{"compound": "Ti4BeN2", "space_group": "Cmcm", "method": "GGA-PBEsol", "density ρ [g/cc]": 4.77, "density of states at the Fermi level [per eV per atom]": 0.39}
{"compound": "Ag2HgSiS4", "space_group": "Pmn21", "method": "r2SCAN+rVV10", "magnetization M [μ_B/atom]": 0.00}
{"compound": "neodymium ruthenium oxide Nd2Ru2O7", "space_group": "Fd-3m", "method": "r²SCAN", "remark": "4f moments left out; the magnetic order is undecided", "magnetization M [μ_B/atom]": 0.00}
{"compound": "strontium iridium oxide Sr2IrO4", "space_group": "I4/mmm", "system": "(100) face", "method": "r²SCAN", "work function Φ [eV]": 3.80}
{"compound": "Sr2MgUO6", "space_group": "P21/c", "method": "HSE", "remark": "or more", "HSE06 electron effective mass along the lightest direction [m_e]": 50, "HSE06 electron effective mass along the heaviest direction [m_e]": 50}
{"compound": "ordered AgInTe1.5S0.5", "space_group": "C2", "method": "HSE", "calculated minimum vertical gap between the valence and conduction bands [eV]": 1.06, "calculated E_g^SOC [eV]": 0.91}
{"compound": "Ta5GeSi2", "space_group": "I4/mcm", "system": "(103) face", "method": "r²SCAN", "surface formation energy [J m⁻²]": 2.72}
{"compound": "Li2CuAs", "space_group": "P63/mmc", "system": "(0001) surface", "method": "r2SCAN+rVV10", "work function Φ [eV]": 1.80}
{"compound": "ordered CuAlSe1.5S0.5", "space_group": "C2", "system": "F interstitial", "method": "a hydrogen-like model (on r2SCAN's band mass)", "remark": "a hydrogen-like estimate", "acceptor ionization energy ΔE_A from the valence band edge [eV]": 0.12, "deepest defect energy level (above the VBM or below the CBM, whichever is closer) [eV]": 0.12}
{"compound": "strontium zinc tungsten oxide Sr2ZnWO6", "space_group": "P21/c", "measured": "volume 12.52 Å³/atom (diffraction)", "method": "HSE", "atomic volume [Å³ per atom]": 12.5}
{"compound": "Ag2BeSiS4", "space_group": "I-4", "method": "HSE", "calculated minimum vertical gap between the valence and conduction bands [eV]": 3.53, "calculated E_g^SOC [eV]": 3.38}
{"compound": "intermetallic Mg32WPt16Sn15", "space_group": "Fmm2", "method": "r²SCAN", "density ρ [g/cc]": 7.83}
{"compound": "intermetallic ZrTi2", "space_group": "P6/mmm", "system": "(10-11) face", "method": "r²SCAN", "surface formation energy [J m⁻²]": 1.84}
{"compound": "HfSe", "space_group": "P-6m2", "method": "r2SCAN+rVV10", "density ρ [g/cc]": 11.18, "signed distance to the hull of all other phases (positive above) [meV per atom]": -70, "atomization energy per atom [eV atom⁻¹]": 6.07, "density of states at the Fermi level [per eV per atom]": 0.06}
{"compound": "Sc3TlB", "space_group": "Pm-3m", "method": "r²SCAN", "B_0 [GPa]": 82}
{"compound": "magnesium boride MgB12", "space_group": "Fm-3m", "measured": "MgB12 (phase not stated): formation enthalpy -221.8 kJ/mol, or -0.1768 eV/atom (298 K)", "method": "r2SCAN+rVV10", "ΔE_f [eV atom⁻¹]": -0.01}
{"compound": "MgCd3Se4", "space_group": "P-43m", "method": "HSEsol", "calculated minimum vertical gap between the valence and conduction bands [eV]": 1.93, "calculated E_g^SOC [eV]": 1.79, "density ρ [g/cc]": 5.13, "signed distance to the hull of all other phases (positive above) [meV per atom]": 9}
{"compound": "Ti4Sb2O11", "space_group": "C2/c", "method": "r²SCAN", "ΔE_f [eV atom⁻¹]": -2.74}
{"compound": "titanium ruthenium silicide Ti3Ru4Si", "space_group": "P4/mmm", "method": "r²SCAN", "calculated energy gap [eV]": 0.00}
{"compound": "hafnium titanium nitride Hf2Ti2N3", "space_group": "C2/m", "method": "r²SCAN", "elongation of the equilibrium crystal shape": 1.09, "Wulff shape flatness": 1.04, "proportion of the equilibrium particle surface occupied by the dominant facet type [%]": 66, "Wulff-shape surface energy Σγ_hkl A_hkl/ΣA_hkl [J m⁻²]": 1.80, "E_form (5 nm NP) [eV atom⁻¹]": -1.550, "ECS sphericity": 0.83}
{"compound": "manganese niobium oxide Mn3Nb6O11", "space_group": "P-3m1", "method": "r²SCAN", "elongation of the equilibrium crystal shape": 1, "Wulff shape flatness": 1.22, "Wulff-shape surface energy Σγ_hkl A_hkl/ΣA_hkl [J m⁻²]": 1.51, "E_form (5 nm NP) [eV atom⁻¹]": -2.218}
{"compound": "barium nickel uranium oxide Ba2NiUO6", "space_group": "Fm-3m", "system": "Cu interstitial", "method": "r2SCAN+U", "binding energy (BE) of one additional Cu atom [eV]": -2.86, "ΔV_rel(Cu_i) [Å^3]": 17.9, "M_tot(host cell + one Cu atom) − M_tot(host cell) [μ_B]": 1}
{"compound": "intermetallic Sc3Au2Hg3", "space_group": "P-62m", "method": "r²SCAN", "B_0 [GPa]": 92}
{"compound": "titanium niobium carbide Ti3NbC2", "space_group": "R-3m", "method": "r²SCAN", "magnetization M [μ_B/atom]": 0.00}